Simulation summary

CaMg₃Te₄ (space group Pm3̄m, #221) by DFT-PBEsol → mean atomic volume 27.3 A^3/atom
FrLuTe₂ (space group P6₃/mmc, #194) by hybrid DFT (HSE06) → electron effective mass 0.42 m_e
CuZnInSe₃ (space group Cm, #8) by DFT-PBEsol → mean atomic volume 23.5 A^3/atom
La3InCu4O8 (space group R-3m) by vdW-DF (remark: doubtful: it includes the strain energy of another functional's geometry) → E_form -2.11 eV per atom
TiPt₂Ni (space group I4̄m2, #119) by DFT-PBEsol → mean atomic volume 13.8 A^3/atom
Nb₄Co₃Ir (space group I4/mmm, #139) by DFT-PBEsol → mean atomic volume 14.2 A^3/atom
Rh₆ZnGaSn₄ (space group P6/mmm, #191), in the unit cell of Co₆ZnGaSn₄ by optB86b-vdW → DOS within ~0.4 eV of E_F 0.572 states/eV per atom
NaScPb₂O₆ (space group R3, #146) by MACE-MPA-0 (machine-learned potential) (remark: without LO-TO splitting) → ω_max(Γ) 588 1/cm
Sr₂CdO₃ (space group Immm, #71) by MACE-MPA-0 (machine-learned potential) → E_form -2.20 eV per atom
KRhO₂ (space group P6₃/mmc, #194) by hybrid DFT (HSE06) → calculated smallest direct gap 3.497 eV
MgCdGe2As4 (space group I-4), at 3 GPa by hybrid DFT (HSE06) → unit cell dimension a 5.896 angstrom, unit-cell edge length c 11.00 angstrom, density ρ 5.051 g cm⁻³, mean nearest-neighbour distance 2.454 angstrom, distance from arsenic to the closest atom in its first coordination shell 2.408 angstrom, maximum first-shell As–neighbour separation r_max 2.616 angstrom
MgRhZn (space group P6̄2m, #189) by PET-MAD-S 1.6 (machine-learned potential) → E_form -0.37 eV per atom
chalcopyrite silver selenogallate by PET-OMAD-S+D3(BJ) (machine-learned potential) → mean atomic volume 23.5 A^3/atom [experiment: volume 24.26 Å³/atom (diffraction)]
SrMgCu₂Ag₂ (space group P3̄m1, #164) by DFT (r2SCAN) → lowest Γ-point phonon frequency excluding acoustic modes (imaginary reported as negative) 60.00 1/cm
LiYS₂ (space group R3m, #160) by PET-OMat-S (machine-learned potential) → mean atomic volume 21.4 A^3/atom
ordered Zr₀.₂₅Ti₀.₇₅F₂ (space group R3m, #160) by r2SCAN+D3(BJ) → harmonic average of the effective mass of holes over crystal directions 1.485 m_e, highest Gamma-point phonon wavenumber of the calculated cell 548.9 1/cm, ΔH_mix relative to TiF₂ (R3m) and ZrF₂ (R3m) 14.50 meV atom⁻¹